First-principles data

compound & symmetry & case & method & result & experimental value \\
\hline
Li$_{7}$SbO$_{6}$ & R3, No. 146 & - & DFT-PBE & density 3.318 g/cm³; mean distance to the nearest neighbour 1.939 Å; lattice constant a 5.603 Å; lattice constant c 14.71 Å; mean distance from the Sb site to its 6 nearest neighbours 2.036 Å & a = 5.393, c = 15.084 Å (diffraction) \\
Y2InAlN4 & P3m1 & - & DFT-PBEsol & density 5.070 g/cm³; mean distance to the nearest neighbour 2.084 Å; lattice constant a 3.597 Å; lattice constant c 10.98 Å; mean distance from the Y site to its 4 nearest neighbours 2.207 Å & - \\
LiBiCl4 & C2/m & - & PBE+D3(BJ) & density 3.868 g/cm³; mean distance to the nearest neighbour 2.629 Å; lattice constant a 11.96 Å; lattice constant b 3.926 Å; lattice constant c 6.639 Å; β of the conventional cell 99.68 ° & - \\
InSn & P6$_{3}$/mmc, No. 194 & - & DFT-PBEsol & density 6.933 g/cm³; mean distance to the nearest neighbour 3.043 Å; lattice constant a 4.447 Å; lattice constant c 6.533 Å; shortest distance from Sn to another atom 3.043 Å & - \\
NaLi$_{3}$C$_{2}$O$_{6}$ & C2/m, No. 12 & at p = 12 GPa & DFT-PBE & density 2.679 g/cm³; mean distance to the nearest neighbour 1.546 Å; shortest distance from O to its first shell of neighbours 1.283 Å; longest distance from O to its first shell of neighbours 1.292 Å; change in volume -26.67 % & - \\
GeSi$_{2}$O$_{6}$ & C222, No. 21 & - & DFT-PBE & density 2.784 g/cm³; mean distance to the nearest neighbour 1.638 Å; lattice constant a 5.169 Å; lattice constant b 9.104 Å; lattice constant c 5.699 Å; mean distance from the Ge site to its 4 nearest neighbours 1.746 Å & - \\
α-magnesium bismuthide & P$\bar{3}$m1, No. 164 & - & DFT-PBEsol & density 5.918 g/cm³; mean distance to the nearest neighbour 2.957 Å; lattice constant a 4.662 Å; lattice constant c 7.317 Å; mean distance from the Bi site to its 7 nearest neighbours 3.019 Å & density 5.945 g/cm³ (298 K), a = 4.654, c = 7.388 Å (synchrotron powder XRD) \\
TmHg & Pm$\bar{3}$m, No. 221 & - & DFT (LDA) & density 13.00 g/cm³; mean distance to the nearest neighbour 3.130 Å; lattice constant a 3.614 Å; mean distance from the Hg site to its 8 nearest neighbours 3.130 Å & a = 3.632 Å (CsCl type, 298 K) \\
thiospinel nickel cobalt sulfide & - & +1.5% isotropic strain within the (001) plane & DFT-PBEsol & density 5.122 g/cm³; mean distance to the nearest neighbour 2.171 Å; shortest distance from Ni to its first shell of neighbours 2.153 Å; longest distance from Ni to its first shell of neighbours 2.153 Å; strain normal to the (001) plane -1.327 % & - \\
cubic Ba$_{2}$BiTaO$_{6}$ & Fm$\bar{3}$m, No. 225 & uniaxial strain ∥ [001]: +1.5% & DFT-PBE & density 7.671 g/cm³; mean distance to the nearest neighbour 2.249 Å; shortest distance from Bi to its first shell of neighbours 2.326 Å; longest distance from Bi to its first shell of neighbours 2.380 Å; mean transverse strain -0.302 % & - \\
zinc rhodium oxide & Fd$\bar{3}$m, No. 227 & +2% isotropic strain within the (001) plane & DFT-PBE & density 6.846 g/cm³; mean distance to the nearest neighbour 2.053 Å; shortest distance from Rh to its first shell of neighbours 2.063 Å; longest distance from Rh to its first shell of neighbours 2.078 Å; strain normal to the (001) plane -2.290 % & - \\
WHf$_{3}$O$_{8}$ & P2/m, No. 10 & - & DFT-r2SCAN & density 9.630 g/cm³; mean distance to the nearest neighbour 2.050 Å; lattice constant a 4.828 Å; lattice constant b 3.149 Å; lattice constant c 9.610 Å; β of the conventional cell 90.52 ° & - \\